Computed values

r2SCAN0 predicts that NaGdO2 in I41/amd, No. 141 (+2% (001) biaxial strain) has a calculated band gap of 6.17 eV.
r2SCAN+rVV10 predicts that CuSn3O4 in P4mm, No. 99 has a lattice constant a of 3.803 Å, a lattice constant c of 8.998 Å, a density of 6.173 g/cm³, a mean distance to the nearest neighbour of 2.114 Å, a shortest distance from O to its first shell of neighbours of 1.935 Å and a longest distance from O to its first shell of neighbours of 2.231 Å.
CHGNet 0.3.0 (machine-learned potential) predicts that BaLaSn2O6 in R32, No. 155 (at a pressure of 3 GPa) has a volume of 14.4 Å³/atom.
GGA-PBE predicts that ordered Si0.5Ge0.5 in R-3m, No. 166 (+1% (10-10) biaxial strain) (remark: doubtful: the gap is so narrow that the bands may be inverted) has a hole mass (harmonic mean over directions) of 0.069 m_e.
r²SCAN gives Ba2AlTaO6 in P4/mmm, No. 123 a formation energy of -3.29 eV/atom.
GW (G₀W₀@PBEsol) predicts that tetragonal BiOCl has a calculated band gap of 3.59 eV. As measured, it has a band gap of 3.19 eV.
r²SCAN predicts that Al2SiO5 in Cmcm, No. 63 (remark: doubtful: it includes the strain energy of another functional's geometry) has a formation energy of -3.14 eV/atom. As measured, Al2SiO5 (phase not stated) has a formation enthalpy of -619.5 kcal/mol (298 K).
r²SCAN gives Na2TaNbO6 in Pmm2, No. 25 (remark: doubtful: it includes the strain energy of another functional's geometry) a formation energy of -2.84 eV/atom.
GGA-PBE predicts that In8SeSTe6 in Cmm2, No. 35 (+3% strain applied along the [001] axis) (remark: doubtful: the gap is so narrow that the bands may be crossed or inverted) has a calculated band gap of 0.13 eV.
GGA-PBEsol predicts that B19 AuCd (remark: doubtful) has a lattice constant c of 5.002 Å. In experiments on it, a = 4.764, b = 3.154, c = 4.864 Å (diffraction, on the paper's own axes).
PET-OMat-S (machine-learned potential) predicts that La2FeAlO6 in R-3, No. 148 (+1.2% strain applied along the [1-100] axis) has an energy relative to the unstrained cell of -2.082 meV/atom and a uniaxial stress, positive in tension of 0.785 GPa.
GGA-PBE gives BaPd2P2 in P4/mmm (at 2 GPa) (remark: without LO-TO splitting) a highest zone-center phonon of 320 cm-1.